Simulation summary

compound & symmetry & case & method & remark & result & experiment \\
\hline
BiI2 & I4/mmm & - & PBE+D3(BJ) & - & atomic volume 34 A^3/atom & - \\
trigonal Mg4SnSiO8 & #156 & - & rigid-ion Morse (force field) & - & stiffness matrix element C11 108.0 GPa; stiffness matrix element C12 92.37 GPa; stiffness matrix element C13 61.84 GPa; stiffness matrix element C33 263.4 GPa; stiffness matrix element C44 20.96 GPa & - \\
rhombohedral Ge2C3 & #160 & pressurized to 2 GPa & GFN1-xTB (tight binding) & - & density of electronic states g(E) within roughly 0.2 eV on either side of the Fermi level 0.179 states/eV per atom & - \\
CuAu-ordered In0.5Ga0.5Sb & - & under uniaxial strain of -1% in the [110] direction & PBEsol & - & E(ε) − E(0) 0.388 meV/atom; applied uniaxial stress (σ > 0 for tension) -0.405 GPa & - \\
monoclinic Li3V4FeO12 & #5 & - & PBE+U & - & calculated gap between occupied and unoccupied bands at the sampled k-points (may overestimate the band gap, reported as 0 below 0.1 eV) 1.68 eV & - \\
monoclinic Hg2SO4 & #13 & under biaxial strain of -1% in the (001) plane & r2SCAN+D3(BJ) & - & lattice parameter along the a axis 6.272 Å; b lattice parameter 4.350 Å; lattice constant c 8.476 Å; mass per unit volume 7.150 g/cm^3; nearest-neighbor distance averaged over all atoms 1.684 Å; shortest O–neighbor distance in the first coordination shell 1.456 Å & Hg2SO4 (P2/c): a = 6.277, b = 4.429, c = 8.36 Å (single crystal, 295 K, single-crystal X-ray diffraction, on the paper's own axes) \\
In2SbCl & - & 2D sheet & PBEsol & doubtful & harmonic mean of the directional hole effective masses 2.223 m₀ & - \\
24R-SiC & - & +3.6% biaxial strain parallel to (0001), zero out-of-plane strain & MACE-MPA-0 (machine-learned potential) & - & E(ε) − E(0) 47.05 meV/atom; half-trace of the in-plane stress tensor (compression negative) 18.26 GPa & - \\
rock-salt ScBi & Fm-3m & +0.5% uniaxial strain along [111] & PET-MAD-S 1.6 (machine-learned potential) & - & E(ε) − E(0) 0.013 meV/atom; applied uniaxial stress (σ > 0 for tension) 0.105 GPa & - \\
PtNiCu2Al4 & Pmmm & -3% biaxial strain in the (001) plane, other dimensions held & r2SCAN+rVV10 & - & density of electronic states g(E) within roughly 0.2 eV on either side of the Fermi level 0.225 states/eV per atom & - \\
CuPt-ordered Ga0.5Al0.5As & - & - & r²SCAN & - & calculated minimum direct band gap 1.327 eV & - \\
orthorhombic NbWMo & #42 & under biaxial strain of +2.4% in the (001) plane & optB88-vdW & - & density of electronic states g(E) within roughly 0.2 eV on either side of the Fermi level 0.509 states/eV per atom; average Fermi velocity 7.852 10⁵ m/s & - \\
monoclinic BiBr & #12 & using the BiI cell parameters & rVV10 & doubtful: the gap is so narrow that the bands may be inverted & harmonic mean of the directional hole effective masses 0.332 m₀ & - \\
tetragonal CaCo2PAs & #107 & - & LDA & doubtful: it includes the strain energy of another functional's geometry & ΔHf -0.8 eV atom⁻¹ & - \\
Mo3Ru5 & Pmm2 & - & PET-OMat-S (machine-learned potential) & - & bulk modulus B 266 GPa & - \\
trigonal ordered AlSe0.75S0.25 & #156 & - & PBE+D3(BJ) & without LO-TO splitting & highest optical phonon frequency at Γ 470 cm-1 & - \\